DFT results

HSE06 predicts that orthorhombic ZnSb$_{2}$ [Immm, No. 71] (in the unit cell of MgSb$_{2}$) has a DOS near E$_{F}$ (about ±0.2 eV) of 0.334 states/eV per atom.

r2SCAN predicts that trigonal In$_{2}$GaN$_{2}$As [P3m1, No. 156] has a DOS near E$_{F}$ (about ±0.2 eV) of 0.172 states/eV per atom.

LDA predicts that rhombohedral La$_{5}$C [R$\bar{3}$m, No. 166] has a DOS near E$_{F}$ (about ±0.2 eV) of 1.101 states/eV per atom.

HSE06 gives tetragonal NbZrAg [I4mm, No. 107] a DOS near E$_{F}$ (about ±0.2 eV) of 0.649 states/eV per atom and a ⟨v$_{F}$⟩ of 3.922 10⁵ m/s.

PBEsol gives face-centered cubic Ir (+0.8% (111) biaxial strain) a DOS near E$_{F}$ (about ±0.2 eV) of 0.933 states/eV per atom, a ⟨v$_{F}$⟩ of 7.755 10⁵ m/s, a Drude plasma energy ħω_p averaged over directions of 10.62 eV, an unscreened plasma energy in the basal plane of 10.62 eV, a Drude ħω_p (c-axis component) of 10.61 eV and a ⟨ρλ⟩ (orientational average) of 3.719 10⁻¹⁶ Ω m². Measurements on Ir (Fm-3m) find a product of resistivity and mean free path of 3.8 10⁻¹⁶ Ω m² (film, 295 K, by Fuchs' model, Fuchs-Sondheimer fit of resistivity against thickness).

PBEsol gives tetragonal CaMgGe$_{2}$Al [I$\bar{4}$m2, No. 119] a DOS near E$_{F}$ (about ±0.2 eV) of 0.319 states/eV per atom, a Drude plasma energy ħω_p averaged over directions of 4.908 eV, an unscreened plasma energy in the basal plane of 3.518 eV, a Drude ħω_p (c-axis component) of 6.892 eV, a ⟨ρλ⟩ (orientational average) of 16.73 10⁻¹⁶ Ω m² and a bulk resistivity × MFP, basal plane of 30.05 10⁻¹⁶ Ω m².

PBEsol predicts that tetragonal CuZn$_{2}$Al [I$\bar{4}$m2, No. 119] has a DOS near E$_{F}$ (about ±0.2 eV) of 0.318 states/eV per atom, a ⟨v$_{F}$⟩ of 11.01 10⁵ m/s, a Drude plasma energy ħω_p averaged over directions of 9.278 eV, an unscreened plasma energy in the basal plane of 9.450 eV, a Drude ħω_p (c-axis component) of 8.924 eV and a ⟨ρλ⟩ (orientational average) of 6.988 10⁻¹⁶ Ω m².

OFR2 predicts that cubic HfNbAl$_{4}$ [F$\bar{4}$3m, No. 216] has a DOS near E$_{F}$ (about ±0.2 eV) of 0.398 states/eV per atom.

r2SCAN predicts that tetragonal Ti$_{2}$AlAg [P4/mmm, No. 123] (remark: doubtful: a missing or small moment may come from starting with too little spin, or none) has a DOS near E$_{F}$ (about ±0.2 eV) of 1.184 states/eV per atom and a ⟨v$_{F}$⟩ of 2.972 10⁵ m/s.

LDA predicts that LaNi3Cu2 [P6/mmm] (+1.2% biaxial strain in the (0001) plane) has a DOS near E$_{F}$ (about ±0.2 eV) of 0.563 states/eV per atom.

HSE06 gives orthorhombic Al$_{5}$Sn [Cmmm, No. 65] (in the unit cell of Al$_{5}$Ge) a DOS near E$_{F}$ (about ±0.2 eV) of 0.339 states/eV per atom.

r2SCAN gives tetragonal NbPt$_{3}$ [P4/mmm, No. 123] (in the unit cell of MoPt$_{3}$) a DOS near E$_{F}$ (about ±0.2 eV) of 0.726 states/eV per atom, a ⟨v$_{F}$⟩ of 5.994 10⁵ m/s, a Drude plasma energy ħω_p averaged over directions of 7.391 eV, an unscreened plasma energy in the basal plane of 8.326 eV, a Drude ħω_p (c-axis component) of 5.025 eV and a ⟨ρλ⟩ (orientational average) of 6.230 10⁻¹⁶ Ω m².

WC gives Y2NiZn [Amm2] a DOS near E$_{F}$ (about ±0.2 eV) of 0.903 states/eV per atom and a ⟨v$_{F}$⟩ of 2.689 10⁵ m/s.

TM gives orthorhombic Sc$_{3}$AlO [Cmmm, No. 65] a DOS near E$_{F}$ (about ±0.2 eV) of 0.528 states/eV per atom.

optPBE-vdW gives NbVAu2 [P4/mmm] (+0.75% biaxial strain in the (110) plane) a DOS near E$_{F}$ (about ±0.2 eV) of 1.201 states/eV per atom and a ⟨v$_{F}$⟩ of 3.267 10⁵ m/s.

HSE12s predicts that monoclinic ordered NbAs$_{0.25}$P$_{0.75}$ [C2, No. 5] has a DOS near E$_{F}$ (about ±0.2 eV) of 0.085 states/eV per atom.